Simulation summary

* Pt2B (P6_3/mmc, hexagonal): HSE06 net magnetization 0.1 μB/atom
* AuBe5-type ZrNi5: PBE length of lattice vector a 6.705 Å; vs experimental value: a = 6.72 Å
* rhombohedral Sb2Te3: BLYP (remark: it relaxed far from the starting structure) highest zone-center phonon frequency with LO-TO splitting 154 cm⁻¹
* GdAs (Fm-3m, cubic), at the r2SCAN+rVV10 geometry: HLE17 computed energy band gap 0.4 eV
* calcite-type GaBO3 (R-3c, rhombohedral): rev-vdW-DF2 atomic volume 9 Å³ per atom; vs experimental value: volume 8.53 Å³/atom (100 K, diffraction)
* beta-K2SO4-type Ba2SiO4: revTPSS length of lattice vector a 7.519 Å, b lattice parameter 5.788 Å, cell parameter along the c axis 10.242 Å; vs experimental value: a = 7.513, b = 5.772, c = 10.225 Å (diffraction, on the paper's own axes)
* diaspore (AlO(OH)) (Pnma, orthorhombic): MS2 bulk elastic modulus 156 GPa; vs experimental value: bulk modulus 145.3 GPa (ultrasonics by Haussühl)
* YAB (YAl3(BO3)4) (R32, rhombohedral): vdW-DF2 longitudinal wave velocity vl 9.11 km/s, transverse sound velocity 4.93 km/s, θ_Debye 767 K; vs experimental value: Debye temperature 820 K (calorimetric, approximate value, from 1.5-25 K data, specific heat)